DFT results

Crystal; Symmetry; Theory; Remark; V/N [Å³/atom]; experiment
D022 TaPd3; I4/mmm; r2SCAN+D3; -; 14.9; volume = 15.01 Å³/atom (diffraction)
tetragonal BiBrO; -; revTPSS; it relaxed far from the starting structure; 25.5; volume = 20.64 Å³/atom (diffraction)
CdCuO6Se2; P21/c, No. 14; LAK; -; 14.7; volume = 14.13 Å³/atom (293 K, diffraction)
Pd2ZrIn; Fm-3m; revPBE+D3; -; 17.3; -